## monoclinic HgCu2O3 [C2/m]
MACE-MPA-0 (machine-learned potential) results
remark: without LO-TO splitting
highest optical phonon frequency at Γ: 424 cm⁻¹

## rhombohedral Sc4YN5 [R-3m], uniaxial strain ∥ [1-100]: +1%
MACE-MPA-0 (machine-learned potential) results
volume per atom: 12.3 Å³/atom

## γ-TiAl [P4/mmm], +2.25% uniaxial strain along [110], other dimensions held
MACE-MPA-0 (machine-learned potential) results
E_strain: 4.389 meV/atom
longitudinal stress in uniaxial tension (+) or compression (−): 3.799 GPa

## orthorhombic CoEr2BaO5 [Immm]
rigid-ion Morse (force field) results
volume per atom: 13.8 Å³/atom
observed: volume 13.67 Å³/atom (diffraction)

## orthorhombic Ta4Ti [Fmmm]
DFT (r2SCAN) results
electronic density of states near the Fermi level (within about 0.2 eV): 1.426 states/eV per atom

## monoclinic Ni2Ru3Mo5 [Cm], under 7.5 GPa pressure
BEEF-vdW results
electronic density of states near the Fermi level (within about 0.2 eV): 0.937 states/eV per atom

## tetragonal PtBaK2O4 [I-4m2]
OFR2 results
remark: doubtful: a missing or small moment may come from starting with too little spin, or none
electronic density of states near the Fermi level (within about 0.2 eV): 1.402 states/eV per atom

## rhombohedral Cr6Fe7 [R-3m]
DFT (PBEsol) results
remark: doubtful
lattice constant a: 4.495 Å
c lattice constant: 23.95 Å
density: 8.357 g/cm^3
avg. NN distance r_NN: 2.294 Å
min. Fe–1NN distance: 2.212 Å
distance from iron to the furthest atom in its first coordination sphere: 2.683 Å

## HfTi3N2 [P4mm]
DFT (r2SCAN) results
enthalpy of formation: -1.33 eV per atom

## rhombohedral Al3RhMg2 [R-3m]
WC results
electronic density of states near the Fermi level (within about 0.2 eV): 0.331 states/eV per atom

## CaAu2Sn7 [I4/mmm], +2.25% uniaxial strain along [001]
LDA (VWN) results
electronic density of states near the Fermi level (within about 0.2 eV): 0.450 states/eV per atom

## tetragonal Sc2La4O [I4/mmm]
DFT (r2SCAN) results
electronic density of states near the Fermi level (within about 0.2 eV): 1.419 states/eV per atom

## tetragonal PtCo [P4/mmm], in the unit cell of RuPt
PBEsol+SOC results
net magnetization: 1.13 μB/atom
observed: unstrained PtCo (P4/mmm): net moment 1.2 μB/atom

## tetragonal ZnHg2MgTe4 [P-4m2], uniaxial strain ∥ [001]: +1%
DFT (PBEsol) results
CBM effective mass: 0.04 mₑ

## orthorhombic MoNi2Ge2Si4 [C222]
DFT (PBEsol) results
enthalpy of formation: -0.05 eV per atom

## trigonal GeSn3S7Te [P3m1]
r2SCAN+rVV10 results
density: 4.665 g/cm^3
avg. NN distance r_NN: 2.573 Å
lattice constant a: 3.647 Å
c lattice constant: 24.13 Å
average distance from the Ge site to its 6 nearest neighbors: 2.486 Å

## orthorhombic Al2Fe3 [Fdd2]
MEAM (force field) results
volume per atom: 12.6 Å³/atom

## rhombohedral Na6BaP [R-3m]
LAK results
theoretical bandgap energy: 0.00 eV

## tetragonal NiFe2Mn [P4/mmm], ε_biax = +1.6% in the (001) plane
MACE-MPA-0 (machine-learned potential) results
E_strain: 4.721 meV/atom
mean in-plane stress σ_∥ (positive = tensile): 4.073 GPa

## MoIrCo [P21/m]
DFT (PBEsol) results
remark: without LO-TO splitting
highest optical phonon frequency at Γ: 272 cm⁻¹

## tetragonal InCuNi2 [P4/mmm]
DFT (LDA) results
remark: doubtful
mean Fermi speed: 4.240 10⁵ m/s

## Ta2SiC [P63/mmc]
PET-OMAD-S (machine-learned potential) results
G_Hill: 103.8 GPa
aggregate Young's modulus Y (VRH): 267.8 GPa
elastic tensor component C11: 293.9 GPa
elastic tensor component C12: 136.4 GPa
elastic tensor component C13: 187.8 GPa
elastic tensor component C33: 320.3 GPa

## tetragonal AuCuK2Cl6 [I4/mmm]
PBEsol+DMFT results
largest local d moment surviving at long times in the paramagnet: 0.000 μB
highest instantaneous on-site magnetic moment of the d electrons: 0.249 μB

## MnPtTe [R3m], -0.5% uniaxial strain along [1-100]
DFT (r2SCAN) results
theoretical bandgap energy: 0.00 eV

## Pb2MgZnS4 [Pm]
TASK results
theoretical bandgap energy: 3.08 eV

## tetragonal Nb5Se2 [I4/mmm]
HSE06+D3(BJ) results
enthalpy of formation: -0.57 eV per atom

## tetragonal In5LiS4Se4 [P-42m], uniaxial strain ∥ [110]: -1%
DFT (r2SCAN) results
CBM effective mass: 0.19 mₑ

## tetragonal lanthanum arsenate [I41/amd], in the unit cell of LaVO4
DFT (r2SCAN) results
G_Hill: 37.33 GPa
aggregate Young's modulus Y (VRH): 100.5 GPa
elastic tensor component C11: 184.7 GPa
elastic tensor component C12: 30.87 GPa
elastic tensor component C13: 80.14 GPa

## monoclinic Cr3Mo2C2 [C2/m], uniaxial strain ∥ [100]: +2.4%
AM05 results
remark: doubtful: the average over energy may be far from the value at the Fermi level itself, and can even change the other way
electronic density of states near the Fermi level (within about 0.2 eV): 0.682 states/eV per atom

## Na2LiSbSe4 [I-4]
r2SCANh results
theoretical direct gap E_g,dir: 2.145 eV

## cubic SnFeNbLi [F-43m]
DFT (PBEsol) results
elastic tensor component C44: 85.10 GPa
VRH Poisson's ratio: 0.280
polycrystalline longitudinal sound velocity: 5.736 km s⁻¹
v_t (polycrystal): 3.171 km s⁻¹
elastic-constant Debye temperature T_D: 435.1 K

## tetragonal NbGaBa2O6 [P4/mmm], uniaxial strain ∥ [100]: -0.8%
DFT (PBEsol) results
remark: doubtful
orientationally averaged effective hole mass (harmonic average): 1.462 mₑ